compound; space group; system; functional; remark; result; experimental value
CaYLi2In2; P-3m1; -; r2SCAN; -; heat of formation -0.43 eV atom⁻¹; -
C7H5Br2NO2; P-1, No. 2; -3% [001] uniaxial strain; optB88-vdW; doubtful; electron effective mass 6.47 m₀; -
CdHgZn2S4; Pm, No. 6; -; HSE06; -; electron effective mass 0.16 m₀; -
TcPdO4; P21/c; +1.5% biaxial strain in the (001) plane; r2SCAN; -; "unit-cell edge length a 5.647 angstrom; b 4.613 angstrom; c-axis length 5.550 angstrom; calculated density 6.697 g/cc; avg. NN distance rNN 1.922 angstrom; min. O–1NN distance 1.889 angstrom"; -
La3Pt2Ge2; Immm, No. 71; -; optPBE-vdW; -; heat of formation -1.01 eV atom⁻¹; -
Fe6NiPtN2; P4/mmm, No. 123; P4/mmm-ordered, unlike-pair fraction 33%; PBEsol; -; "near-Fermi-level density of states (DOS, window half-width ≈ 0.4 eV) 1.028 states/eV per atom; spin polarization around the Fermi energy -45.15 %; highest spin moment of any atom 2.434 μ_B; relative energy vs. Fm-3m ordering -3.150 meV atom⁻¹"; -
SbO2IF8; P21/c, No. 14; P = 6 GPa; HSE06+D3(BJ); -; cell volume per atom 11.6 Å³ per atom; SbO2IF8 (P21/c) at ambient pressure: volume = 14.60 Å³/atom (diffraction)
Y3PdZn2; P4/mmm, No. 123; +1.2% [001] uniaxial strain; PET-OMat-S (machine-learned potential); -; cell volume per atom 22.6 Å³ per atom; -
HgTe; P42/mnm; -; PBEsol; -; heat of formation -0.10 eV atom⁻¹; HgTe (F-43m): formation enthalpy = -33.9 kJ/mol, or -0.176 eV/atom (298 K)
FeMn2Si2; Immm, No. 71; -; PBEsol; -; "near-Fermi-level density of states (DOS, window half-width ≈ 0.2 eV) 0.748 states/eV per atom; spin polarization around the Fermi energy -17.71 %; Hill-averaged shear modulus GH 81.26 GPa; Young's modulus (Voigt–Reuss–Hill average) 209.9 GPa; highest spin moment of any atom 2.347 μ_B; Poisson's ratio from the Hill-averaged bulk and shear moduli 0.291"; -
MnAgIn2Te4; I-42m, No. 121; (001) biaxial strain, ε∥ = +3%, ε⊥ = 0; LDA; -; "near-Fermi-level density of states (DOS, window half-width ≈ 0.2 eV) 0.385 states/eV per atom; spin polarization around the Fermi energy -60.28 %; highest spin moment of any atom 4.420 μ_B"; -
β-MnB; -; -; TM; -; calculated bandgap 0.00 eV; band gap = 0 eV (a metal, no gap)
ScTaZn4; P63mc, No. 186; -; HISS; -; lowest optical phonon frequency at Γ (imaginary shown as negative) 50.35 cm-1; -
Ca8Ir; Fm-3m, No. 225; -; PBEsol; -; K0 20 GPa; -
Hf6ZnAl5; Cmmm, No. 65; -; PET-OMat-S (machine-learned potential); -; cell volume per atom 18.7 Å³ per atom; -
Cu4Si; I4/m, No. 87; uniaxially strained by +1% along [110], zero transverse strain; PBEsol; -; "near-Fermi-level density of states (DOS, window half-width ≈ 0.2 eV) 0.260 states/eV per atom; strain energy 0.933 meV atom⁻¹; longitudinal stress in uniaxial tension (+) or compression (−) 2.528 GPa"; -
Ta2Co2Al; P4/mbm, No. 127; -; r2SCAN+rVV10; doubtful: it includes the strain energy of another functional's geometry; heat of formation -0.23 eV atom⁻¹; -
Mo4Au3O12; Im-3, No. 204; -; HSE06; -; near-Fermi-level density of states (DOS, window half-width ≈ 0.4 eV) 0.214 states/eV per atom; -
FeCr2SnO6; R3, No. 146; -; SevenNet-0 (machine-learned potential); -; K0 173 GPa; -
CsAcS2; P63/mmc, No. 194; -; PBEsol; -; "Hill-averaged shear modulus GH 19.01 GPa; Young's modulus (Voigt–Reuss–Hill average) 48.67 GPa; single-crystal elastic constant C11 67.26 GPa; single-crystal elastic constant C12 26.43 GPa; single-crystal elastic constant C13 22.15 GPa"; -
ZrIrAl; P-62m, No. 189; -; PBEsol; -; near-Fermi-level density of states (DOS, window half-width ≈ 0.2 eV) 0.568 states/eV per atom; -
ZrAg6Al; P4/mmm, No. 123; -; MACE-MPA-0 (machine-learned potential); -; cell volume per atom 18.3 Å³ per atom; -
CdSn2Te3; I4/mmm, No. 139; -; HSE06; -; near-Fermi-level density of states (DOS, window half-width ≈ 0.2 eV) 0.142 states/eV per atom; -
LuFeGe2; Cmcm; -1.5% biaxial strain in the (001) plane; r2SCAN; -; "d_max from Lu to its first coordination shell 3.485 angstrom; perpendicular strain ε⊥ along the (001) normal 2.266 %"; -
C6H14P4O4Te2; P-1, No. 2; -; r2SCAN+D3(BJ); -; heat of formation -0.14 eV atom⁻¹; -
MgLi2SiS2Se2; Pm, No. 6; Pm-ordered, unlike-pair fraction 50%; PET-MAD-S 1.6 (machine-learned potential); -; relative energy vs. C2 ordering 5.842 meV atom⁻¹; -
FePtPdCu; I-4m2, No. 119; -; LDA; -; magnetic moment 0.93 μB per atom; -
Ga4Al3P3As4; Imm2, No. 44; -; GW (G0W0@r2SCAN); -; calculated smallest valence-to-conduction band gap at the same k-point 1.991 eV; -
K4Ca4AsP3; P-1; -; PET-OMat-S (machine-learned potential); -; cell volume per atom 32.3 Å³ per atom; -
MgCdHg2Se4; P-1, No. 2; -1.2% (010) biaxial strain; PBEsol; -; calculated bandgap 1.04 eV; -
Fe2CoMn3; P2/m, No. 10; -; optPBE-vdW; "not the ground state; doubtful"; cell volume per atom 10.5 Å³ per atom; -
TiGeSe; P4/nmm, No. 129; -0.5% [100] uniaxial strain; r2SCAN; -; "c-axis length 7.910 angstrom; calculated density 6.475 g/cc; avg. NN distance rNN 2.649 angstrom; min. Ti–1NN distance 2.703 angstrom; d_max from Ti to its first coordination shell 2.847 angstrom; average transverse strain 0.118 %"; -